{"formula": "alpha-MnTe", "sg": "P63/mmc", "xc": "r2SCAN meta-GGA", "maximum atomic magnetic moment μ_max [μ_B]": 4.38, "saturation magnetisation μ_0M_s [T]": 0.00, "energy gain of the FM state over the most stable alternative spin configuration [meV per magnetic atom]": -151.1, "experiment": "ordered moment = 5 μB (NiAs type, for Mn)"}
{"formula": "Sr3Mn2Al2As2O5", "sg": "I4/mmm", "xc": "r2SCAN meta-GGA", "maximum atomic magnetic moment μ_max [μ_B]": 3.68, "saturation magnetisation μ_0M_s [T]": 0.00, "energy gain of the FM state over the most stable alternative spin configuration [meV per magnetic atom]": -575}
{"formula": "LiFeMoO4Cl", "sg": "P21/m", "xc": "r2SCAN meta-GGA", "maximum atomic magnetic moment μ_max [μ_B]": 3.32, "saturation magnetisation μ_0M_s [T]": 0.00, "energy gain of the FM state over the most stable alternative spin configuration [meV per magnetic atom]": -37}
{"formula": "Ag2NiFeF7", "sg": "Imma", "xc": "r²SCAN+U", "maximum atomic magnetic moment μ_max [μ_B]": 4.06, "saturation magnetisation μ_0M_s [T]": 0.24, "energy gain of the FM state over the most stable alternative spin configuration [meV per magnetic atom]": -42, "experiment": "saturation moment per atom = 0.191 μB (weberite type)"}
{"formula": "TlCa2IrO6", "sg": "C2/m", "xc": "r2SCAN meta-GGA", "maximum atomic magnetic moment μ_max [μ_B]": 0.77, "saturation magnetisation μ_0M_s [T]": 0.00, "energy gain of the FM state over the most stable alternative spin configuration [meV per magnetic atom]": -18}
{"formula": "CuZrF6", "sg": "P-1", "xc": "r2SCAN meta-GGA", "remark": "the magnetic order is undecided", "maximum atomic magnetic moment μ_max [μ_B]": 0.81, "saturation magnetisation μ_0M_s [T]": 0.10, "energy gain of the FM state over the most stable alternative spin configuration [meV per magnetic atom]": 0.0}
{"formula": "Fe3O4", "sg": "C2/m", "xc": "HSE06 hybrid DFT", "maximum atomic magnetic moment μ_max [μ_B]": 3.98, "saturation magnetisation μ_0M_s [T]": 0.62, "energy gain of the FM state over the most stable alternative spin configuration [meV per magnetic atom]": -178, "experiment": "Fe3O4 (Fd-3m): ordered moment = 3.6 μB (single crystal, for Fe, 298 K, B (octahedral) site, possibly 1.2% Ti, room temperature uncertain); Fe3O4 (magnetite, Fd-3m): saturation magnetisation = 0.603 T (298 K)"}
{"formula": "Cs2MnGeF6", "sg": "Amm2", "xc": "r²SCAN+rVV10", "maximum atomic magnetic moment μ_max [μ_B]": 4.15, "saturation magnetisation μ_0M_s [T]": 0.00, "energy gain of the FM state over the most stable alternative spin configuration [meV per magnetic atom]": -20}
{"formula": "LuFeO3", "sg": "Fddd", "xc": "r²SCAN+U", "maximum atomic magnetic moment μ_max [μ_B]": 3.98, "saturation magnetisation μ_0M_s [T]": 0.00, "energy gain of the FM state over the most stable alternative spin configuration [meV per magnetic atom]": -7, "experiment": "LuFeO3 (P63cm): ordered moment = 2.84 μB (for Fe, 6 K, neutron diffraction); LuFeO3 (orthoferrite, Pnma): saturation magnetisation = 0.0119 T (weak net moment of canted antiferromagnet)"}
{"formula": "K3Co4O8", "sg": "P4mm", "xc": "r²SCAN+U", "maximum atomic magnetic moment μ_max [μ_B]": 2.63, "saturation magnetisation μ_0M_s [T]": 0.01, "unsigned degree of spin polarisation at EF [%]": 30, "energy gain of the FM state over the most stable alternative spin configuration [meV per magnetic atom]": -79.9}
{"formula": "Rb2Mn3S4", "sg": "Ibam", "xc": "DFT (PBE)", "maximum atomic magnetic moment μ_max [μ_B]": 3.77, "saturation magnetisation μ_0M_s [T]": 0.00, "energy gain of the FM state over the most stable alternative spin configuration [meV per magnetic atom]": -494}
{"formula": "LaCo2Ga", "sg": "Pmma", "xc": "DFT (PBE)", "maximum atomic magnetic moment μ_max [μ_B]": 1.17, "saturation magnetisation μ_0M_s [T]": 0.30, "unsigned degree of spin polarisation at EF [%]": 61, "energy gain of the FM state over the most stable alternative spin configuration [meV per magnetic atom]": 5}
{"formula": "LaAg", "sg": "Cmcm", "xc": "r2SCAN meta-GGA", "maximum atomic magnetic moment μ_max [μ_B]": 0.06, "saturation magnetisation μ_0M_s [T]": 0.03, "unsigned degree of spin polarisation at EF [%]": 13, "energy gain of the FM state over the most stable alternative spin configuration [meV per magnetic atom]": 5}
{"formula": "Zr5FeAl4", "sg": "Cm", "xc": "r2SCAN meta-GGA", "maximum atomic magnetic moment μ_max [μ_B]": 2.76, "saturation magnetisation μ_0M_s [T]": 0.00, "unsigned degree of spin polarisation at EF [%]": 0.0, "energy gain of the FM state over the most stable alternative spin configuration [meV per magnetic atom]": -39}
{"formula": "Fe2Rh3", "sg": "I4/mmm", "xc": "r2SCAN meta-GGA", "maximum atomic magnetic moment μ_max [μ_B]": 3.42, "saturation magnetisation μ_0M_s [T]": 1.69, "unsigned degree of spin polarisation at EF [%]": 17, "energy gain of the FM state over the most stable alternative spin configuration [meV per magnetic atom]": 34}
{"formula": "FeCo2Si2", "sg": "C2/m", "xc": "r2SCAN meta-GGA", "maximum atomic magnetic moment μ_max [μ_B]": 3.00, "saturation magnetisation μ_0M_s [T]": 0.88, "unsigned degree of spin polarisation at EF [%]": 100, "energy gain of the FM state over the most stable alternative spin configuration [meV per magnetic atom]": 59}
{"formula": "TlFe(SeO4)2", "sg": "P321", "xc": "r2SCAN meta-GGA", "maximum atomic magnetic moment μ_max [μ_B]": 3.97, "saturation magnetisation μ_0M_s [T]": 0.31, "energy gain of the FM state over the most stable alternative spin configuration [meV per magnetic atom]": 0.0}
{"formula": "FeCo2Ga5", "sg": "P42/m", "xc": "r2SCAN meta-GGA", "maximum atomic magnetic moment μ_max [μ_B]": 2.93, "saturation magnetisation μ_0M_s [T]": 0.39, "unsigned degree of spin polarisation at EF [%]": 54, "energy gain of the FM state over the most stable alternative spin configuration [meV per magnetic atom]": 10.6}
{"formula": "L21 Rh2CoSn", "xc": "DFT (PBE)", "maximum atomic magnetic moment μ_max [μ_B]": 1.88, "saturation magnetisation μ_0M_s [T]": 0.47, "unsigned degree of spin polarisation at EF [%]": 66, "energy gain of the FM state over the most stable alternative spin configuration [meV per magnetic atom]": 30, "experiment": "Rh2CoSn (I4/mmm): saturation moment per atom = 0.61 μB"}
{"formula": "NaMoOF2", "sg": "C2/c", "xc": "r2SCAN meta-GGA", "maximum atomic magnetic moment μ_max [μ_B]": 1.45, "saturation magnetisation μ_0M_s [T]": 0.00, "energy gain of the FM state over the most stable alternative spin configuration [meV per magnetic atom]": -234.1}
{"formula": "Mn2CrOsO6", "sg": "R3", "xc": "r²SCAN+U", "maximum atomic magnetic moment μ_max [μ_B]": 4.10, "saturation magnetisation μ_0M_s [T]": 1.10, "energy gain of the FM state over the most stable alternative spin configuration [meV per magnetic atom]": 6.9}
{"formula": "Chevrel-phase GdMo6Se8", "xc": "r2SCAN meta-GGA", "remark": "the magnetic order is undecided", "maximum atomic magnetic moment μ_max [μ_B]": 6.97, "saturation magnetisation μ_0M_s [T]": 0.00, "unsigned degree of spin polarisation at EF [%]": 0.0, "energy gain of the FM state over the most stable alternative spin configuration [meV per magnetic atom]": -1}
{"formula": "1T-Gd2CCl2", "xc": "r²SCAN+rVV10", "remark": "the magnetic order is undecided", "maximum atomic magnetic moment μ_max [μ_B]": 6.96, "saturation magnetisation μ_0M_s [T]": 0.00, "energy gain of the FM state over the most stable alternative spin configuration [meV per magnetic atom]": 0.0}
{"formula": "NiBr2", "sg": "R-3m", "xc": "DFT (PBE)", "maximum atomic magnetic moment μ_max [μ_B]": 1.39, "saturation magnetisation μ_0M_s [T]": 0.00, "energy gain of the FM state over the most stable alternative spin configuration [meV per magnetic atom]": -2, "experiment": "ordered moment = 2 μB (CdCl2 type, for Ni)"}